Q: What does DFT (PBE) give for HfSSe (R3m, #160)?
A: The density is 6.447 g/cc, the ⟨dNN⟩ is 2.600 Å, the a-axis lattice constant is 7.506 Å, the lattice parameter c is 18.34 Å and the average distance from the Hf site to its 6 nearest neighbors is 2.626 Å.

When InGaO3 (C2/m) is measured, the band gap is 3.3 eV (β-Ga2O3 type, approximate).
Task: estimate the HSE06@PBE result for monoclinic InGaO3 (C2/m).
Answer: calculated direct band gap 2.771 eV

Q: What does DFT (PBEsol) give for NiFeW₄B₄ (C2/m, #12) (+1.5% equibiaxial strain in (100))?
A: The V/N is 10.4 Å³ per atom.

Task: estimate the DFT (PBEsol) result for an atomically thin sheet of niobium diselenide (NbSe₂).
Answer: DOS within ~0.2 eV of EF 0.866 states/eV per atom

Task: estimate the DFT (PBE) result for AlSc₂YN₄ (R3m, #160).
Answer: V/N 11.5 Å³ per atom

Task: estimate the DFT (PBEsol) result for SnMo₂WTe₈ (Pm, #6) (at p = 4 GPa).
Answer: DOS within ~0.4 eV of EF 0.487 states/eV per atom

Task: estimate the DFT (PBE) result for potassium iodoplatinate (K₂PtI₆) (Fm3̄m, #225).
Answer: enthalpy of formation -0.89 eV per atom

Task: estimate the r2SCAN meta-GGA result for NiPtCo₆Fe₆ (P4mm, #99).
Answer: net spin moment 2.15 Bohr magnetons per atom

Q: What does MACE-MPA-0 (machine-learned potential) give for ZrTa2TiSi4 (Pmm2) (-0.75% uniaxial strain along [010])?
A: The E_strained − E_unstrained is 0.351 meV atom⁻¹ and the uniaxial stress (tension positive) is -0.892 GPa.

Q: What does LAK give for PbInMg₁₀ (P6̄2m, #189)?
A: The DOS within ~0.4 eV of EF is 0.403 states/eV per atom.

Q: What does LDA+SOC give for TiTaC₂ (P4/mmm, #123)?
A: The calculated E_gap is 0.00 eV.

In experiments on PtNiF6 (R-3), the saturation moment per atom is 0.136 μB (LiSbF6 type, 4.2 K, magnetization vs 1/H).
Q: What does revPBE give for PtNiF₆ (R3̄, #148)?
A: The net spin moment is 0.25 Bohr magnetons per atom.

Q: What does DFT (PBE) give for Cu₂TeSe (P6̄m2, #187)?
A: The DOS within ~0.2 eV of EF is 0.571 states/eV per atom.

Q: What does DFT (PBEsol) give for AgBS₂ (R3m, #160)?
A: The V/N is 15.9 Å³ per atom.

Q: What does DFT (PBE) give for TlScS₂ (P6₃/mmc, #194) (+2.4% equibiaxial strain in (101̄0))?
A: The reciprocal of the direction-averaged inverse hole effective mass is 0.366 m₀, the E_strained − E_unstrained is 8.086 meV atom⁻¹ and the average in-plane stress (tensile positive) is 2.288 GPa.

Q: What does rev-vdW-DF2 give for Bi₆Se₂Te₇ (C2/m, #12)?
A: The CBM effective mass is 0.10 m₀.

Task: estimate the vdW-DF2 result for Bi₄AuCo (C2/m, #12).
Answer: enthalpy of formation 0.35 eV per atom

Task: estimate the DFT-LDA result for CoAuCu2Sn4 (P3m1) (at 1.5 GPa).
Answer: V/N 17.9 Å³ per atom

Q: What does DFT (PBE) give for TaWSi4 (C2/m) (-1.5% uniaxial strain along [100])?
A: The DOS within ~0.2 eV of EF is 0.234 states/eV per atom, the E_strained − E_unstrained is 4.455 meV atom⁻¹ and the uniaxial stress (tension positive) is -6.824 GPa.

Q: What does DFT (PBEsol) give for PbSiGe2 (R3m) (+0.8% uniaxial strain along [0001])?
A: The DOS within ~0.2 eV of EF is 0.159 states/eV per atom, the mean carrier speed at the Fermi energy is 6.196 10⁵ m/s, the E_strained − E_unstrained is 0.483 meV atom⁻¹ and the uniaxial stress (tension positive) is 0.701 GPa.

In the lab, EuTe (Fm-3m) shows a band gap of 2.0 eV.
Task: estimate the PBEsol+U result for rock-salt europium(II) telluride (remark: doubtful: so small a gap may close between the k-points).
Answer: calculated E_gap 0.09 eV

Task: estimate the DFT (PBE) result for Zr3W3C5 (Cm).
Answer: DOS within ~0.4 eV of EF 0.372 states/eV per atom

Task: estimate the r2SCAN meta-GGA result for tantalum mononitride (TaN) (P6₃/mmc, #194).
Answer: DOS within ~0.2 eV of EF 0.245 states/eV per atom

Task: estimate the PBE0@PBE result for zinc metasilicate (ZnSiO₃) (Ibam, #72) (-1% equibiaxial strain in (100)).
Answer: calculated direct band gap 6.524 eV

Task: estimate the revPBE+SOC result for GaAlAs2 (P3m1) (+1.2% biaxial strain in the (0001) plane).
Answer: CBM effective mass 0.12 m₀

Task: estimate the PET-OMat-S (machine-learned potential) result for MnNiP2 (P-3m1).
Answer: modulus of rigidity (Hill average) 75.54 GPa, Young's modulus E in the Hill approximation 193.7 GPa, stiffness matrix element C11 244.5 GPa, stiffness matrix element C12 170.3 GPa, stiffness matrix element C13 53.34 GPa and stiffness matrix element C33 294.5 GPa

Q: What does DFT (PBE) give for ScKSTe (R3m, #160) (+0.75% strain applied along the [112̄0] axis)?
A: The V/N is 27.9 Å³ per atom.

Experiment gives Ti (P63/mmc) at ambient pressure a volume of 17.64 Å³/atom (diffraction).
Q: What does CHGNet 0.3.0 (machine-learned potential) give for ω-titanium (at p = 3 GPa)?
A: The V/N is 16.7 Å³ per atom.

Task: estimate the WC result for NiRu₃ (P6̄m2, #187) (+3% equibiaxial strain in (0001)).
Answer: V/N 13.4 Å³ per atom

When ZrO2 (tetragonal, P42/nmc) is measured, the refractive index is 2.05 (film, visible region, approximate). When unstrained ZrO2 (tetragonal, P42/nmc) is measured, the electronic permittivity is 4.9 (orientation average).
Q: What does DFT (PBE) give for t-zirconium oxide (+1.5% equibiaxial strain in (110))?
A: The lowest Γ-point phonon frequency excluding acoustic modes (imaginary reported as negative) is 45.20 1/cm, the average ε∞ is 5.453 and the directionally averaged long-wavelength refractive index is 2.335.

Task: estimate the DFT (PBEsol) result for SrAl2Si2 (P-3m1) (-1% uniaxial strain along [0001]) (remark: without LO-TO splitting).
Answer: highest Γ-point phonon frequency 368 1/cm

Task: estimate the r2SCAN meta-GGA result for Pd₄SiGe₃ (Pm, #6) (remark: doubtful: it includes the strain energy of another functional's geometry).
Answer: enthalpy of formation -0.44 eV per atom